r2SCAN gives AlIn3N6Sc2 (Fmmm, #69) (Fmmm order with 67% unlike pairs) a volume per atom of 11.6 Å3/atom.
rigid-ion Morse (force field) predicts that GeO6Si2 (C222, #21) (+1.6% uniaxial strain along [100]) has a volume per atom of 15.0 Å3/atom.
LDA predicts that rock-salt InN (Fm-3m) has a volume per atom of 12.3 Å3/atom. Measurements on InN (P63mc) find a volume of 15.39 Å³/atom (diffraction).
PBEsol gives BaHf2O6Pb (P4/mmm, #123) (-1.6% biaxial strain in the (001) plane) a volume per atom of 13.8 Å3/atom.